CrSi2 (P4/mmm); MACE-MPA-0 (machine-learned potential) (remark: not the ground state); shear modulus (Hill average): 46.48 GPa; Young's modulus (Hill average): 123.8 GPa; elastic constant C11: 128.2 GPa; elastic constant C12: 96.73 GPa; elastic constant C13: 118.8 GPa; elastic constant C33: 276.1 GPa; vs measured: CrSi2 (P6222): shear modulus = 153.3 GPa (single crystal), Young's modulus = 347 GPa
TaPtSi (Pnma); PET-OMat-S (machine-learned potential); shear modulus (Hill average): 84.54 GPa; Young's modulus (Hill average): 224.7 GPa; Poisson's ratio (Hill average): 0.329; longitudinal speed of sound in a polycrystal: 4.764 km/s; transverse speed of sound in a polycrystal: 2.405 km/s; elastic Debye temperature: 323.4 K; vs measured: Debye temperature = 318 K (polycrystal, calorimetric, low-temperature specific heat)
tetragonal TeOCl$_4$ (I4/m); rev-vdW-DF2; shear modulus (Hill average): 14.26 GPa; Young's modulus (Hill average): 35.50 GPa; Poisson's ratio (Hill average): 0.245
hexagonal neptunium fluoride (NpF$_3$) (P6$_3$/m); PET-OMat-S+D3(BJ) (machine-learned potential); shear modulus (Hill average): 18.27 GPa; Young's modulus (Hill average): 48.76 GPa; elastic constant C11: 58.01 GPa; elastic constant C12: 42.80 GPa; elastic constant C13: 31.41 GPa; elastic constant C33: 129.7 GPa